First-principles data

GFN1-xTB (tight binding) run on orthorhombic Cu₇Ni (Cmmm), under 16 GPa finished: volume per atom = 11.7 A^3/atom
PBE run on hexagonal Al₃InC₃ (P6̄m2) finished: volume per atom = 13.8 A^3/atom
PET-OMAD-S (machine-learned potential) run on trigonal Sn₇Si₅ (P3m1) finished: volume per atom = 28.1 A^3/atom
rigid-ion Morse (force field) run on orthorhombic GeSiO₄ (Cmmm), (001) in-plane biaxial strain of -2% finished: volume per atom = 8.7 A^3/atom
LDA run on tetragonal Y₆AlC₂Pb (P4/mmm), (001) in-plane biaxial strain of -1% finished: volume per atom = 21.8 A^3/atom
GFN1-xTB (tight binding) run on trigonal CuAgCl₂ (P3m1), (0001) in-plane biaxial strain of +2.4% finished: volume per atom = 24.2 A^3/atom
MACE-MPA-0+D3(BJ) (machine-learned potential) run on rhombohedral GaInTe₂ (R3m) finished: volume per atom = 32.4 A^3/atom
LDA run on orthorhombic WTiO₅ (Amm2), (010) in-plane biaxial strain of -1.5% (remark: doubtful: the cells may differ in a second way, such as a distortion that only some of them made, so their differences needn't come from the stated change) finished: volume per atom = 12.5 A^3/atom
r²SCAN run on Zr7P4O8 (P-1), +1% uniaxial strain along [010] finished: volume per atom = 16.2 A^3/atom
PET-OMAD-S (machine-learned potential) run on hexagonal NbTiN₂ (P6̄m2) finished: volume per atom = 10.1 A^3/atom
RPBE run on zinc-blende ZnSe (F4̄3m) finished: volume per atom = 24.5 A^3/atom; vs observed: volume 22.76 Å³/atom (diffraction)
PBE run on GdNi (Cmcm), -2.4% uniaxial strain along [001] finished: volume per atom = 20.6 A^3/atom; vs observed: unstrained GdNi (Cmcm): volume 20.66 Å³/atom (diffraction)
r²SCAN run on hexagonal AlTa₄C₃ (P6₃/mmc), (0001) in-plane biaxial strain of +2.4% finished: volume per atom = 13.2 A^3/atom; vs observed: unstrained AlTa4C3 (P63/mmc): volume 12.64 Å³/atom (293 K, diffraction)
optB88-vdW run on monoclinic TaTiSe₂Te₂ (Pm) (remark: doubtful: it relaxed to a cell whose proportions differ from the given one's by over 8%) finished: volume per atom = 26.1 A^3/atom
r²SCAN run on tetragonal Sn₂K₂H₅Br (P4/mmm), under 1 GPa finished: volume per atom = 20.5 A^3/atom
WC run on wurtzite GaP (P63mc), at 2 GPa finished: volume per atom = 20.1 A^3/atom; vs observed: GaP (F-43m) at ambient pressure: volume 20.24 Å³/atom (diffraction)